We ran vdW-DF3-opt1 on the neutral titanium vacancy in tetragonal ordered Zr2.5Ti0.5Zn2 [P4/mmm] (40 atoms per supercell, pure elements as reference) (remark: doubtful: it includes the strain energy of another functional's geometry) and found that its formation energy is 1.92 eV.
When the (110) facet of monoclinic hafnium oxide HfO2 [C2/m] (8.9 Å thick film) is calculated with TM (remark: doubtful: it includes the strain energy of another functional's geometry), the surface formation energy is 0.97 J/m2.
When the (100) surface of Ti4TaN4 [I4/m] (6.6 Å film) is calculated with HISS, the density of states within about 0.2 eV of the Fermi energy is 0.330 states/eV per atom.
We ran DFT (LDA) on neutral gallium on the bismuth site in orthorhombic bismuth gallium oxide BiGaO3 [Pnma] (periodic cell with 40 atoms) and found that its calculated maximum gap around the Fermi energy is 2.550 eV and its calculated energy of the lowest unoccupied state relative to the highest occupied state is 2.550 eV.
When tetragonal Cu-Ag-Al compound CuAg4Al4 [I4/mmm] is calculated with BEEF-vdW, the density of states within about 0.4 eV of the Fermi energy is 0.287 states/eV per atom.
We ran PET-MAD-S 1.6 (machine-learned potential) on Zr2CS MAX phase and found that its formation energy is -1.60 eV/atom.
When a film with its surfaces parallel to the (100) planes of vanadium tantalum carbide VTaC2 (approximately 13 Å thick, with Nb on the outermost V sites) is calculated with DFT-r2SCAN, the electron work function is 3.53 eV.
We ran DFT-r2SCAN on the neutral zinc vacancy (site 4 of 5) in orthorhombic ordered ZnS0.5Se0.375Te0.125 [Pmm2] (32 atoms per supercell, pure elements as reference) and found that its formation energy is 3.85 eV.
When the (001) facet of monoclinic In-Bi compound In4Bi [C2/m] (11.0 Å thick film) is calculated with DFT (LDA) (remark: doubtful: it includes the strain energy of another functional's geometry), the surface formation energy is 0.54 J/m2.
We ran PBEsol+DMFT on orthorhombic manganese cobalt germanide Mn6Co5Ge [Cmmm] and found that its largest long-lived d-shell local moment in the paramagnetic state is 3.115 μ_B and its instantaneous d-shell moment (maximum over sites) is 3.371 μ_B.
We ran DFT-PBEsol on the neutral palladium vacancy (site 2 of 4) in tetragonal Ca-Pd-Bi compound Ca2Pd9Bi [P4/mmm] (periodic cell with 24 atoms) and found that its density of states within about 0.4 eV of the Fermi energy is 0.623 states/eV per atom.
We ran DFT (LDA) on the (11-20) facet of hexagonal PbMgSSe [P-6m2] (6.0 Å thick film) and found that its ionisation energy is 5.04 eV.
We ran DFT-r2SCAN on MgGeO3 [Cm] and found that its volume per atom is 10.8 Å3/atom. In experiments on MgGeO3 (C2/c), the volume is 10.88 Å³/atom (293 K, diffraction).
When a hydrogen dopant on an oxygen site in tetragonal gadolinium vanadium oxide GdVO4 [I41/amd] (substitution level 1/24) is calculated with DFT-PBEsol, the energy of substitution is 4.82 eV.
We ran HSEsol on a neutral Al vacancy in TiCoNi2Al4 [P4/mmm] (32-atom cell) and found that its density of states within about 0.4 eV of the Fermi energy is 0.323 states/eV per atom.
When the neutral platinum vacancy (site 3 of 3) in tetragonal Pt-Pd compound Pt5Pd [P4/mmm] (periodic cell with 24 atoms) is calculated with DFT-r2SCAN, the average outward displacement of the defect's nearest neighbors is -0.041 angstrom and the maximum host-atom displacement is 0.071 angstrom.